When orthorhombic Li₂O₃Sn (Immm, orthorhombic) is calculated with r²SCAN, the formation energy is -2.05 eV/atom. When MnUO4 (Imma) is calculated with r2SCAN+U, the volume is 13.1 Å³/atom. In the lab, it shows a volume of 13.06 Å³/atom (diffraction). We ran r2SCAN+rVV10 on trigonal As₂CsPTh₂ (P3̄m1, trigonal) and found that its shear modulus is 28 GPa and its Young's modulus is 71 GPa. We ran r²SCAN on the (010) surface plane of orthorhombic AcC₂Ni (Pmc2₁, orthorhombic) (no spin) and found that its work function is 2.62 eV. We ran r2SCAN+rVV10 on BaCaMgTe3 (Cmcm) and found that its density is 4.74 g/cm³, its energy above competing phases is 24 meV/atom and its cohesive energy is 3.96 eV/atom. We ran r2SCAN+rVV10 on trigonal Mg₂MnN₂ (P3̄m1, trigonal) (remark: the magnetic order is undecided) and found that its largest atomic moment is 3.51 μB and its magnetisation is 0.00 T. We ran r2SCAN+rVV10 on orthorhombic SbScZnZr₅ (Pmm2, orthorhombic) and found that its bulk modulus is 98 GPa. We ran r²SCAN on trigonal C₄W₂Zr₃ (P3̄m1, trigonal) and found that its volume is 12.8 Å³/atom. When cubic BMn₆NZn₂ (Fm3̄m, cubic) is calculated with r²SCAN, the largest atomic moment is 3.18 μB, the magnetisation is 0.00 T, the size of the spin polarisation at Fermi level is 0.00 % and the lead of parallel spins over the best other order is -73 meV per magnetic atom. We ran r2SCAN+U on triclinic AlAsNiO₅ (P1̄, triclinic) and found that its volume is 10.3 Å³/atom. We ran r2SCAN+rVV10 on triclinic HgSe₂₆Sn₁₃ (P1̄, triclinic) and found that its formation energy is -0.42 eV/atom. When rhombohedral BiGa₆LiO₁₂ (R3̄, rhombohedral) is calculated with r2SCAN+rVV10, the magnetic moment is 0.00 μB/atom. We ran r²SCAN on the (105) surface plane of orthorhombic CoGe₂Th (Immm, orthorhombic) and found that its adsorption energy of whole H2 in r2SCAN is -0.36 eV. We ran r²SCAN on orthorhombic Ge₂SiTeTh₂ (Amm2, orthorhombic) and found that its magnetic moment is 0.00 μB/atom. We ran r²SCAN on PtO2 (Pa-3) and found that its volume is 9.9 Å³/atom. When the (010) surface plane of monoclinic Ba₅In₂Ir₄O₂₄Sc₂Sr₇ (P2, monoclinic) is calculated with r²SCAN, the surface energy is 0.82 J/m2. We ran r2SCAN+rVV10 on tetragonal GeHg₂P₄Si (I4̄, tetragonal) and found that its formation energy is 0.06 eV/atom. When rhombohedral Ag₃As₂Cs₉I₆ (R3̄m, rhombohedral) is calculated with r2SCAN+rVV10, the density is 4.82 g/cm³, the energy above competing phases is 25 meV/atom and the cohesive energy is 2.79 eV/atom. We ran r2SCAN+rVV10 on CuPt-ordered AlAs₂Ga (R3m, rhombohedral) and found that its volume is 22.6 Å³/atom. We ran r2SCAN+rVV10 on hexagonal MoSe₆TaTlW (P6̄, hexagonal) and found that its density is 7.63 g/cm³, its energy above competing phases is -2 meV/atom and its cohesive energy is 4.83 eV/atom. When monoclinic BiCe₃Ge₄O₁₆ (C2, monoclinic) is calculated with r²SCAN, the calculated band gap is 0.00 eV. When tetragonal O₃Zr₂ (P4̄m2, tetragonal) is calculated with r²SCAN, the bulk modulus is 247 GPa. When rhombohedral BaO₈Sr₂V₂ (R3̄m, rhombohedral) is calculated with r²SCAN, the volume is 14.5 Å³/atom. When monoclinic Cd₂MgTe₃ (Cc, monoclinic) is calculated with r2SCAN+rVV10, the formation energy is -0.69 eV/atom. We ran r2SCAN+rVV10 on tetragonal Hg₁₁Te₁₃ (P4̄2m, tetragonal) (no spin) and found that its formation energy is -0.05 eV/atom. When the (012) surface of ThTiN2 (Pnma) is calculated with r²SCAN, the work function is 2.86 eV. We ran r2SCAN+rVV10 on monoclinic MgN₂Sr₂ (P2₁/m, monoclinic) and found that its formation energy is -0.79 eV/atom. When tetragonal LaSbSe (P4/nmm, tetragonal) is calculated with r²SCAN, the volume is 28.3 Å³/atom. We ran r²SCAN on TlHf2N3 (P-3m1) and found that its magnetic moment is 0.00 μB/atom. When rhombohedral IrN₈Ni₃Se₈Zr₈ (R3̄m, rhombohedral) is calculated with r²SCAN, the bulk modulus is 135 GPa. When HfVOs (Imma) is calculated with r²SCAN, the magnetic moment is 0.00 μB/atom. When rhombohedral COSc₂ (R3̄m, rhombohedral) is calculated with r²SCAN, the density is 4.09 g/cm³, the energy above competing phases is 20 meV/atom and the cohesive energy is 6.75 eV/atom.